DFT results

crystal, space group, case, experimental value, method, remark, result
α-lithium aluminum oxide, -, -, -, GW (G0W0@PBE), -, theoretical energy band gap 8.91 eV
α-calcium fluoride, -, "point defect S_F, 1/16 substitution", -, DFT (PBE), -, cell parameter a 5.632 Å; mean distance between the dopant and its 4 nearest neighbours 2.609 Å; atomic volume change ΔΩ/Ω_0 6.809 %
As3K5Sr2(100), "I4/mmm, No. 139", d_slab = 10.8 Å, -, DFT (PBEsol), -, IP 2.52 eV
CaI8Pb3, "P-3m1, No. 164", "atomically thin sheet, layer count 1", -, HSE06@PBE, -, IP 6.81 eV
CMnV(100), "I-4m2, No. 119", d_slab = 3.9 Å, -, MACE-MPA-0 (machine-learned potential), -, surface energy 1.95 J m-2
vanadium mononitride(10-10), "P6_3/mmc, No. 194", d_slab = 4.8 Å, "bulk VN (NaCl type, Fm-3m): band gap 0 eV (a metal, no gap)", r2SCAN meta-GGA, -, theoretical energy band gap 0.00 eV
Cr3Fe2(100), "C2/m, No. 12", d_slab = 11.4 Å, -, DFT-LDA, doubtful, magnetic moment 0.44 μB/atom
Al5InP6, Cm, -, -, DFT (PBEsol), -, cell parameter a 6.777 Å; b-axis length 11.74 Å; lattice parameter c 6.777 Å; calculated density 2.845 g/cm³; ⟨d_NN⟩ 2.376 Å; angle between the a and c axes of the conventional cell 109.5 °
Co3NiSi8, "Pm-3m, No. 221", "point defect Sn_Si, 1/16 substitution", -, SCAN, doubtful: it includes the strain energy of another functional's geometry, ΔE_sub 1.71 eV
Ni2Pt(100), "I4/mmm, No. 139", d_slab = 5.3 Å, -, PET-OMat-S (machine-learned potential), -, surface energy 2.06 J m-2
bismuth disulfide(001), "C2/m, No. 12", d_slab = 13.2 Å, -, DFT (PBEsol), -, electron affinity (EA) 3.88 eV
Mg3S4Zn(110), "P4/mmm, No. 123", d_slab = 12.7 Å, -, DFT-LDA, -, ⟨d_NN⟩ 2.484 Å; separation of the film's two opposite outermost atomic planes 10.43 Å; shortest interatomic distance 2.376 Å
niobium subcarbide, -, "slab cut parallel to the (10-10) plane, thickness of about 8 Å, with substitution of the outermost Nb by W", -, DFT (PBE), -, theoretical energy band gap 0.00 eV
CrN3Ti2, "Immm, No. 71", -, -, DFT (PBE), -, DOS within ~0.4 eV of E_F 0.389 states/eV per atom; spin polarisation near the Fermi level -14.38 %; maximum site-projected spin moment 2.072 μB
Ga6N5P, "P31m, No. 157", -, -, revPBE+D3(BJ), doubtful: it includes the strain energy of another functional's geometry, mixing energy relative to GaN and GaP in the P63mc structure 93.57 meV/atom
MnGa4, Im-3m, -, "ordered moment 0.8 μB (cubic PtHg4 type, for Mn, 1.5 K, neutron powder diffraction)", DFT (PBE), -, DOS within ~0.4 eV of E_F 0.349 states/eV per atom; maximum site-projected spin moment 1.212 μB
IrGe, Pnma, "(001) surface, 12.5 Å film", -, WC, -, work function Φ 4.69 eV
MoReS2Te2(110), "Imm2, No. 44", d_slab = 5.0 Å, -, r2SCAN+rVV10, doubtful: it includes the strain energy of another functional's geometry, surface energy 0.69 J m-2
S3Te2Zn5(100), "C2, No. 5", d_slab = 13.4 Å, -, DFT (PBEsol), -, ⟨d_NN⟩ 2.340 Å; separation of the film's two opposite outermost atomic planes 13.35 Å; shortest interatomic distance 2.147 Å
MgNaO4V, "Cmcm, No. 63", -, -, CHGNet 0.3.0 (machine-learned potential), -, G_Hill 33.51 GPa; Young's modulus (Voigt–Reuss–Hill average) 88.59 GPa; highest Gamma-point phonon wavenumber of the calculated cell 855.1 cm-1; Voigt-Reuss-Hill Poisson ratio ν_VRH 0.322; v_L (polycrystal) 6.423 km/s; transverse elastic wave velocity in the polycrystal 3.292 km/s
chalcopyrite ZnGeP2, I-42d, "neutral P-on-Ge antisite, 32-atom cell", -, DFT (PBE), -, average outward breathing displacement of the defect's nearest neighbours -0.042 Å; maximum host-atom displacement Δr_max 0.054 Å
LaPb3, P4/mmm, under +1% of biaxial strain in the (001) plane, -, DFT (PBEsol), -, cell parameter a 4.923 Å; lattice parameter c 4.829 Å
C15 Laves phase BaPd2, "Fd-3m, No. 227", "neutral point defect N_i, Pd-rich limit, 24-atom supercell", -, r2SCAN meta-GGA, doubtful, defect formation enthalpy ΔH_f 1.16 eV
hexagonal lanthana(0001), -, d_slab = 6.2 Å, La2O3 (P-3m1): electron affinity 1.9 eV, HSE06@PBE, -, electron affinity (EA) 1.35 eV